formula; symmetry; case; method; remark; result; experiment
Sn2CdHgTe4; Cm; -; DFT (r2SCAN); -; theoretical direct band gap 0.709 eV; -
Si2C; P-3m1; -; DFT-PBE; -; density of states within about 0.2 eV of the Fermi energy 0.172 states/eV per atom; -
InAlPSb; Pmm2, #25; using the InGaPSb cell parameters; DFT-PBEsol; -; incompressibility 61 GPa; -
Ta6AuCu; Pm-3, #200; -; SevenNet-l3i5 (machine-learned potential); -; "arithmetic mean of the Voigt and Reuss shear moduli 49.04 GPa; modulus of elasticity (Hill average) 135.4 GPa; single-crystal elastic constant C11 297.0 GPa; single-crystal elastic constant C12 135.5 GPa; single-crystal elastic constant C44 34.71 GPa"; -
W3Mo4; R3m; -; PET-OMAD-S (machine-learned potential); -; incompressibility 276 GPa; -
AlP (aluminum phosphide); P6_3mc, #186; external pressure of 10 GPa; r2SCAN+D4; without LO-TO splitting; highest Γ-point phonon frequency 493 cm⁻¹; -
MoTiN; Pmn2_1, #31; -; DFT-PBEsol; -; density of states within about 0.2 eV of the Fermi energy 0.528 states/eV per atom; -
InSbAl2As4; Pm, #6; -; PET-MAD-S 1.6 (machine-learned potential); -; "arithmetic mean of the Voigt and Reuss shear moduli 15.74 GPa; modulus of elasticity (Hill average) 42.71 GPa"; -
cuprite cuprous oxide; -; +3% uniaxial deformation along [110]; DFT-PBE; -; lowest zone-center optical phonon frequency (negative if imaginary) 56.84 cm⁻¹; -
SnWO5; Pm; at 4 GPa; DFT-PBE; -; "maximum first-shell O–neighbour separation r_max 2.195 Å; volumetric strain -4.416 %"; -
Sn4SSeTe2; Pm, #6; -; DFT (r2SCAN); -; "density 5.715 g cm⁻³; mean nearest-neighbour distance 2.771 Å; lattice constant a 6.511 Å; lattice parameter b 4.185 Å; cell length c 8.967 Å; ∠(a, c) of the conventional cell 90.55 degrees"; -
Al2Ga2P2AsSb; Cm, #8; -; GW (G0W0 from PBE); -; theoretical direct band gap 1.341 eV; -
HFeO2; C2/c, #15; -; DFT-PBEsol; -; "lattice constant a 3.075 Å; lattice parameter b 11.96 Å; cell length c 3.724 Å; density 4.312 g cm⁻³; mean nearest-neighbour distance 1.559 Å; ∠(a, c) of the conventional cell 90.89 degrees"; HFeO2 (goethite, Pnma): density 4.37 g/cm³ (mineral specific gravity)
K2ClBr; R-3m, #166; biaxially strained by +0.75% in the (0001) plane; DFT-PBE; -; "strain energy E_s 0.285 meV atom⁻¹; average in-plane stress (tensile positive) 0.173 GPa"; -
Chevrel-type LuMo6S8; -; biaxially strained by +2.4% in the (0001) plane; DFT (LDA); doubtful; density of states within about 0.4 eV of the Fermi energy 0.281 states/eV per atom; -
ScN (scandium nitride); P-6m2, #187; -; MACE-MPA-0 (machine-learned potential); -; E − E_rocksalt 530.0 meV atom⁻¹; -
FeNiP; Pm, #6; biaxially strained by -1% in the (010) plane; DFT-PBEsol; -; maximum local spin moment 2.055 μB; -
NaCl-type gallium nitride; -; +1.6% uniaxial deformation along [111]; GFN1-xTB (tight binding); -; average volume per atom 11.1 Å^3/atom; unstrained GaN (P63mc): volume 11.52 Å³/atom (diffraction)
AlN (aluminum nitride); Fm-3m, #225; -; PBE+D2; without LO-TO splitting; highest Γ-point phonon frequency 461 cm⁻¹; AlN (F-43m): highest zone-centre phonon 646 cm⁻¹ (film, infrared spectroscopic ellipsometry)
Pb3S2Se; P-3m1, #164; -; RPBE+SOC; doubtful: it includes the strain energy of another functional's geometry; ΔE_f -0.41 eV per atom; -
WMoO4; P-6m2, #187; -3% biaxial strain in (0001), no Poisson relaxation; DFT (LDA); -; theoretical energy gap 1.13 eV; -
Pb2ScNbO6 (lead scandium niobate); Amm2, #38; +1% uniaxial deformation along [100]; DFT-PBEsol; -; "reciprocal of the direction-averaged inverse hole effective mass 0.583 m_0; strain energy E_s 0.670 meV atom⁻¹; σ (uniaxial, tension positive) 1.732 GPa"; -
cubic SrTiO3; Pm-3m; +2.4% biaxial strain in the (110) plane; RPBE; -; lowest zone-center optical phonon frequency (negative if imaginary) -263.8 cm⁻¹; -
ZnSiO3 (zinc metasilicate); Imm2, #44; biaxially strained by -2.4% in the (100) plane; MACE-MPA-0 (machine-learned potential); -; "strain energy E_s 14.52 meV atom⁻¹; average in-plane stress (tensile positive) -11.10 GPa"; -